Simulation summary

Within WC, rhombohedral Cd₂SeTe (R3m) is found to have a formation energy per atom of -0.45 eV per atom. rhombohedral AlBiSc₂O₆ (R32) was studied in PW91, where its formation energy per atom equals -2.69 eV per atom. orthorhombic Al₄PAs₂Sb (Pmm2) was studied in PBEsol, where its formation energy per atom equals -0.36 eV per atom. tetragonal Hf₂ZrSiO₈ (I4̄m2) was studied in LAK (remark: doubtful: it includes the strain energy of another functional's geometry), where its formation energy per atom equals -3.51 eV per atom. rhombohedral Rb₂TeCl₃I₃ (R3m) was studied in PBEsol, where its formation energy per atom equals -1.13 eV per atom. Within PBEsol+D3(BJ), tetragonal CaSnO₂ (P4mm) (remark: doubtful: it relaxed to a cell whose proportions differ from the given one's by over 8%) is found to have a formation energy per atom of -2.16 eV per atom. Within PBE, tetragonal AlTaO₄ (P4̄m2) (remark: doubtful: it includes the strain energy of another functional's geometry) is found to have a formation energy per atom of -2.67 eV per atom. Within PBEsol, epsilon-FeSi-type NiSi (remark: doubtful: it includes the strain energy of another functional's geometry) is found to have a formation energy per atom of -0.48 eV per atom. Measurements on NiSi (Pnma) find a formation enthalpy of -86.3 kJ/mol, or -0.447 eV/atom. Within MACE-MPA-0 (machine-learned potential), monoclinic SnGe₄Se₅ (Cm) is found to have a formation energy per atom of -0.26 eV per atom. trigonal MgGe₂HfO₅ (P3m1) was studied in r2SCAN (remark: doubtful: it includes the strain energy of another functional's geometry), where its formation energy per atom equals -2.04 eV per atom. tetragonal YMnAu₂Sn (P4₂/mnm) was studied in PBE, where its formation energy per atom equals -0.35 eV per atom. rhombohedral Hf₃N₂ (R3m) was studied in PET-OMat-S (machine-learned potential), where its formation energy per atom equals -1.42 eV per atom. cubic NiPtCuAl (F4̄3m) was studied in r2SCAN+rVV10 (remark: doubtful: it includes the strain energy of another functional's geometry), where its formation energy per atom equals -0.46 eV per atom. KCu4Se3 (P4/mmm) was studied in PBEsol, where its formation energy per atom equals -0.36 eV per atom. Within MACE-MPA-0+D3(BJ) (machine-learned potential), BiInGa2O6 (R3) is found to have a formation energy per atom of -1.81 eV per atom. Within LAK, epsilon-TiH₂ is found to have a formation energy per atom of -0.49 eV per atom. As measured, it has a formation enthalpy of -144.3 kJ/mol, or -0.4985 eV/atom (298.15 K). Within SevenNet-l3i5 (machine-learned potential), rhombohedral InAlO₃ (R3̄c) is found to have a formation energy per atom of -2.19 eV per atom. Within WC, anatase-type SnO₂ (I4₁/amd) is found to have a formation energy per atom of -1.67 eV per atom. When SnO2 (tetragonal, P42/mnm) is measured, the formation enthalpy is -577.6 kJ/mol, or -1.995 eV/atom (298.15 K). K5SeCl3 (P-62m) was studied in PBEsol (remark: doubtful: it includes the strain energy of another functional's geometry), where its formation energy per atom equals -1.47 eV per atom. orthorhombic AuBiCl₄ (Cmmm) was studied in PBE+D3(BJ), where its formation energy per atom equals -0.67 eV per atom. Within PBE, RuPtRh2Al8 (C2/m) is found to have a formation energy per atom of -0.64 eV per atom. rhombohedral Al₂NP (R3m) was studied in PBE, where its formation energy per atom equals -0.68 eV per atom. Within MS2, rhombohedral MgMn₄O₈ (R3̄m) (remark: doubtful: it includes the strain energy of another functional's geometry) is found to have a formation energy per atom of -2.12 eV per atom. cubic Ni₃Fe (Fm3̄m) was studied in BLYP (remark: doubtful: it includes the strain energy of another functional's geometry), where its formation energy per atom equals 0.03 eV per atom. cubic NbC (F4̄3m) was studied in PBEsol, where its formation energy per atom equals 0.03 eV per atom. Experiment gives NbC (face-centred cubic, Fm-3m) a formation enthalpy of -140.6 kJ/mol, or -0.7286 eV/atom. Within PBEsol, tetragonal Sr₂HfPbO₆ (P4/mmm) is found to have a formation energy per atom of -2.58 eV per atom. B1 CaTe was studied in LAK, where its formation energy per atom equals -1.74 eV per atom. Experiment gives CaTe (Fm-3m) a formation enthalpy of -263.6 kJ/mol (B1, 298.15 K). Within LDA, orthorhombic VS₂ (Pbcn) (remark: doubtful: it includes the strain energy of another functional's geometry) is found to have a formation energy per atom of -1.02 eV per atom. orthorhombic PbHfO₃ (Amm2) was studied in PBE, where its formation energy per atom equals -2.58 eV per atom. Within LDA, trigonal W₂SeTe₃ (P3m1) (remark: doubtful: it includes the strain energy of another functional's geometry) is found to have a formation energy per atom of -0.10 eV per atom. A two-dimensional structure of NiCl₂ was studied in r2SCAN, where its formation energy per atom equals -1.08 eV per atom. Within r2SCAN+rVV10, CrNbN2 (P-6m2) (spins ferromagnetic) is found to have a formation energy per atom of -0.86 eV per atom.